Computed values

We ran DFT-LDA on orthorhombic CrCu5 intermetallic (space group Cmmm) and found that its mean atomic volume is 11.4 Å³ per atom.
We ran r2SCAN+rVV10 on AuS2I (space group C2221) and found that its mean atomic volume is 28.6 Å³ per atom.
When rhombohedral Sn3GeC10 (space group R3m) is calculated with PET-MAD-S 1.6 (machine-learned potential), the mean atomic volume is 11.2 Å³ per atom.
When tetragonal Ta7Ru intermetallic (space group I4/mmm) is calculated with HISS, the mean atomic volume is 17.3 Å³ per atom.
We ran MACE-MPA-0 (machine-learned potential) on orthorhombic MgTiCdGa intermetallic (space group Pmmm) (biaxial ε∥ = -1.5%, (010) plane) and found that its mean atomic volume is 17.7 Å³ per atom.
When Ni4AuIn (space group C2/m) is calculated with DFT (PBEsol), the mean atomic volume is 12.9 Å³ per atom.
When orthorhombic Ti3MoCo2Si3 (titanium molybdenum cobalt silicide) (space group Amm2) (biaxial ε∥ = +1%, (001) plane) is calculated with HSE06 hybrid DFT, the mean atomic volume is 13.5 Å³ per atom.
We ran Buckingham (force field) on anatase titania (biaxial ε∥ = -3%, (001) plane) and found that its mean atomic volume is 11.1 Å³ per atom. When unstrained TiO2 (I41/amd) is measured, the volume is 11.37 Å³/atom (298 K, diffraction).